First-principles data

DFT-PBEsol run on Be4TeS3 (space group P-43m) finished: shear sound speed (polycrystalline) = 4.113 km/s, Debye temperature from elastic constants = 537.5 K
DFT-PBEsol run on α-beryllium sulphate, -2.4% biaxial strain parallel to (001) finished: shear sound speed (polycrystalline) = 3.706 km/s, Debye temperature from elastic constants = 537.0 K
rigid-ion Morse (force field) run on cubic MgZnAl₄O₈ (space group No. 216) finished: shear sound speed (polycrystalline) = 4.502 km/s, Debye temperature from elastic constants = 713.2 K
DFT-PBEsol run on Hf3AlB8 (space group P6/mmm) finished: shear sound speed (polycrystalline) = 4.730 km/s, Debye temperature from elastic constants = 733.3 K
Stillinger-Weber (force field) run on monoclinic ZnCd₃Se₄ (space group No. 8) finished: shear sound speed (polycrystalline) = 2.364 km/s, Debye temperature from elastic constants = 263.1 K
PET-OMAD-S (machine-learned potential) run on rhombohedral Y₂HfB₆ (space group No. 166) finished: shear sound speed (polycrystalline) = 4.924 km/s, Debye temperature from elastic constants = 722.1 K
DFT-PBEsol run on trigonal AlBPSb (space group No. 156), +1.6% uniaxial strain parallel to [0001] finished: shear sound speed (polycrystalline) = 3.799 km/s, Debye temperature from elastic constants = 465.0 K
DFT-PBEsol run on hexagonal diamond Si (space group P63/mmc), +1% biaxial strain in the (0001) plane finished: shear sound speed (polycrystalline) = 5.124 km/s, Debye temperature from elastic constants = 618.2 K [experiment: unstrained Si (Fd-3m): transverse speed of sound 5.32 km/s (298 K, quasi-isotropic); unstrained Si (diamond, Fd-3m): Debye temperature 647 K (0 K)]
DFT-PBEsol run on tetragonal B₂NAs (space group No. 115), +2% biaxial strain parallel to (100) finished: shear sound speed (polycrystalline) = 5.820 km/s, Debye temperature from elastic constants = 890.5 K
DFT-PBEsol run on tetragonal In₂AsN (space group No. 115) finished: shear sound speed (polycrystalline) = 2.045 km/s, Debye temperature from elastic constants = 247.8 K
DFT-PBEsol run on wurtzite InSb (space group P63mc), started as Cmc21 finished: shear sound speed (polycrystalline) = 1.881 km/s, Debye temperature from elastic constants = 191.8 K [experiment: InSb (F-43m): transverse speed of sound 1.91 km/s (293 K), Debye temperature 208 K (from elastic constants)]
PET-OMAD-S (machine-learned potential) run on tetragonal BaPbF₄ (space group No. 123) finished: shear sound speed (polycrystalline) = 1.688 km/s, Debye temperature from elastic constants = 215.3 K
DFT-PBEsol run on hexagonal indium(III) nitride, +3.6% uniaxial strain parallel to [112̄0] finished: shear sound speed (polycrystalline) = 2.810 km/s, Debye temperature from elastic constants = 374.9 K [experiment: unstrained InN (P63mc): Debye temperature 660 K (298 K)]
DFT-PBEsol run on hexagonal Na₃Li₃Sb₂ (space group No. 187) finished: shear sound speed (polycrystalline) = 2.128 km/s, Debye temperature from elastic constants = 243.0 K
DFT-PBEsol run on Cd3HgTe4 (space group P-43m) finished: shear sound speed (polycrystalline) = 1.478 km/s, Debye temperature from elastic constants = 152.3 K
DFT-PBEsol run on BAl2P2As (space group P3m1) finished: shear sound speed (polycrystalline) = 4.227 km/s, Debye temperature from elastic constants = 531.4 K
DFT-PBEsol run on trigonal ScInN₂ (space group No. 156), -1% biaxial strain parallel to (0001) finished: shear sound speed (polycrystalline) = 2.978 km/s, Debye temperature from elastic constants = 407.6 K
PET-OMAD-S (machine-learned potential) run on trigonal Y₃CuAu₂ (space group No. 164) finished: shear sound speed (polycrystalline) = 1.883 km/s, Debye temperature from elastic constants = 225.3 K
PET-OMAD-S (machine-learned potential) run on cubic SnPb₃Te₄ (space group No. 221) finished: shear sound speed (polycrystalline) = 1.629 km/s, Debye temperature from elastic constants = 169.0 K
DFT-PBEsol run on trigonal GaBNP (space group No. 156) finished: shear sound speed (polycrystalline) = 5.192 km/s, Debye temperature from elastic constants = 752.4 K
DFT-PBEsol run on rhombohedral germanium monotelluride, +1% biaxial strain parallel to (0001) finished: shear sound speed (polycrystalline) = 2.194 km/s, Debye temperature from elastic constants = 242.2 K [experiment: unstrained GeTe (R3m): transverse speed of sound 1.74 km/s (polycrystal, 300 K, resonant ultrasound), Debye temperature 166 K (calorimetric, from liquid-helium-range heat capacity)]
DFT-PBEsol run on cubic SrPb₃F₈ (space group No. 221) finished: shear sound speed (polycrystalline) = 1.922 km/s, Debye temperature from elastic constants = 251.2 K
PET-OMAD-S (machine-learned potential) run on cubic Sr₃CaS₄ (space group No. 221) finished: shear sound speed (polycrystalline) = 3.112 km/s, Debye temperature from elastic constants = 348.4 K
PET-OMAD-S (machine-learned potential) run on K2HF (space group P4/mmm) finished: shear sound speed (polycrystalline) = 2.606 km/s, Debye temperature from elastic constants = 316.9 K
DFT-PBEsol run on zinc-blende GaP (space group F-43m), -3% biaxial strain in the (111) plane finished: shear sound speed (polycrystalline) = 3.532 km/s, Debye temperature from elastic constants = 437.5 K [experiment: unstrained GaP (F-43m): transverse speed of sound 3.75 km/s, Debye temperature 446 K (300 K)]
PET-OMAD-S (machine-learned potential) run on rhombohedral Ba₃Al₃Si₂GeH₃ (space group No. 146) finished: shear sound speed (polycrystalline) = 2.942 km/s, Debye temperature from elastic constants = 353.3 K
DFT-PBEsol run on tetragonal Na₂HgO₂ (space group No. 139), -1.5% biaxial strain parallel to (001) finished: shear sound speed (polycrystalline) = 2.015 km/s, Debye temperature from elastic constants = 271.3 K
DFT-PBEsol run on rhombohedral aluminium carbide (space group No. 166), -1% biaxial strain parallel to (0001) finished: shear sound speed (polycrystalline) = 6.214 km/s, Debye temperature from elastic constants = 913.6 K
DFT-PBEsol run on tetragonal Sc₃AlN₄ (space group No. 139), -1% biaxial strain parallel to (001) finished: shear sound speed (polycrystalline) = 6.303 km/s, Debye temperature from elastic constants = 949.5 K
PET-OMAD-S (machine-learned potential) run on YLuPt2Sb2 (space group P-4m2) finished: shear sound speed (polycrystalline) = 2.205 km/s, Debye temperature from elastic constants = 257.8 K
DFT-PBEsol run on CuAu-ordered InGaP2 (space group P-4m2) finished: shear sound speed (polycrystalline) = 2.992 km/s, Debye temperature from elastic constants = 350.5 K
DFT-PBEsol run on orthorhombic GaAlPSb (space group No. 25), -3.6% uniaxial strain parallel to [010] finished: shear sound speed (polycrystalline) = 2.868 km/s, Debye temperature from elastic constants = 330.8 K